In$_{4}$TlI$_{5}$ (space group No. 71), (1 0 0) surface, film thickness 4.8 Å
functional: PBEsol
calculated smallest direct gap: 2.475 eV

silver gallium oxide (space group No. 33), (0 1 0) surface, film thickness 10.6 Å
functional: r²SCAN
calculated smallest direct gap: 0.878 eV
lab value: bulk AgGaO2 (Pna21): band gap = 2.19 eV (powder)

LiBaP (space group P-6m2), (11-20) surface, 8.7 Å film
functional: HISS
calculated smallest direct gap: 1.283 eV

ZrTeS$_{4}$ (space group No. 10), isolated sheet, layer number N = 1
functional: r2SCAN+rVV10
calculated smallest direct gap: 1.461 eV

SbSeO (space group No. 5)
functional: HSE06+D3(BJ)
calculated smallest direct gap: 1.803 eV
hole mass (harmonic mean over directions): 0.628 m_e

HgCdSSe (space group No. 156), (11$\bar{2}$0) surface, film thickness 10.6 Å
functional: HSEsol
calculated smallest direct gap: 1.732 eV

KLiS (space group P63/mmc)
functional: HSE06
calculated smallest direct gap: 3.772 eV

SrLi$_{2}$AsH (space group No. 63), (1 0 0) surface, film thickness 4.2 Å
functional: HISS
calculated smallest direct gap: 2.248 eV

Pb$_{5}$SSe$_{3}$Te (space group No. 107), (1 0 0) surface, film thickness 6.5 Å
functional: r²SCAN
calculated smallest direct gap: 1.014 eV

PbLiRbCl$_{6}$ (space group No. 149), (11$\bar{2}$0) surface, film thickness 6.6 Å
functional: HSE06
calculated smallest direct gap: 3.123 eV

ScKS$_{2}$ (space group No. 166), (11$\bar{2}$0) surface, film thickness 3.8 Å
functional: PBEsol
calculated smallest direct gap: 2.771 eV

GaAl$_{2}$B$_{3}$N$_{6}$ (space group No. 157), (10$\bar{1}$0) surface, film thickness 12.8 Å
functional: LDA
calculated smallest direct gap: 2.575 eV

KCO$_{2}$H (space group No. 63), (1 0 0) surface, film thickness 11.7 Å
functional: SCAN
calculated smallest direct gap: 4.734 eV

In2Al3P2As3 (space group C2), (100) surface, 4.5 Å film
functional: vdW-DF
calculated smallest direct gap: 0.604 eV

Ga$_{4}$NPAs$_{2}$ (space group No. 121), (1 0 0) surface, film thickness 13.3 Å
functional: AM05
remark: doubtful: the gap is so narrow that the bands may be crossed or inverted
calculated smallest direct gap: 0.275 eV

Ga$_{2}$In$_{2}$S$_{5}$Se (space group No. 5), (1 0 0) surface, film thickness 13.9 Å
functional: HSE06
remark: doubtful: the cells may differ in a second way, such as a distortion that only some of them made, so their differences needn't come from the stated change
calculated smallest direct gap: 1.877 eV

Rb2AsOF5 (space group I4mm), (100) surface, 8.9 Å film
functional: r2SCAN+D3(BJ)
calculated smallest direct gap: 4.139 eV

AgPdO$_{2}$ (space group No. 12), (1 0 0) surface, film thickness 5.7 Å
functional: PBEsol
calculated smallest direct gap: 0.554 eV

InGaAl3Sb5 (space group R3m), (11-20) surface, 8.8 Å film
functional: HISS
calculated smallest direct gap: 1.950 eV

YNbO4 (space group P2/c)
functional: PBEsol
calculated smallest direct gap: 3.733 eV
lab value: YNbO4 (monoclinic fergusonite, C2/c): band gap = 4.55 eV (powder, UV-vis diffuse reflectance)

ordered Cd$_{0.25}$Zn$_{0.75}$Te (space group No. 160)
functional: PBEsol
calculated smallest direct gap: 0.872 eV

BiMgBaH (space group No. 156), (11$\bar{2}$0) surface, film thickness 12.0 Å
functional: HISS
calculated smallest direct gap: 1.921 eV

Tl$_{3}$Na$_{2}$Br$_{5}$, (100) thin film, approximately 13 Å thick, indexed in the ordered unit cell, with In on the outermost Tl sites
functional: LDA
calculated smallest direct gap: 2.515 eV

niobium(III) oxide (space group No. 148), (0001) surface, film thickness 9.6 Å
functional: N12-SX
calculated smallest direct gap: 0.951 eV